According to hybrid DFT (HSE06), ReTe2 in P-3m1 has a largest atomic spin magnetic moment of 1.848 μB. According to DFT (PBE), tetragonal Fe3Cu2Zn8 in I-42m, No. 121 has a largest atomic spin magnetic moment of 2.450 μB. According to DFT (PBEsol), KLiMn3O6 in C2 (at 12 GPa) has a largest atomic spin magnetic moment of 3.363 μB. In the lab, NaCeO2 (I41/amd) shows an ordered moment of 0.57 μB (for Ce, 1.5 K, neutron powder diffraction). According to rSCAN, NaCeO2 in I41/amd has a largest atomic spin magnetic moment of 0.970 μB.